Calculated properties

Within WC, hexagonal MoP is found to have an electronic density of states near the Fermi level (within about 0.2 eV) of 0.385 states/eV per atom and a mean magnitude of the group velocity on the Fermi surface of 6.280 10⁵ m/s. Within rev-vdW-DF2, PbO in Pmn2_1 ((010) plane strained biaxially by +0.75%) is found to have a theoretical minimum direct band gap of 1.841 eV. In the lab, unstrained PbO (P4/nmm) shows a smallest direct gap of 2.84 eV (300 K, optical absorption).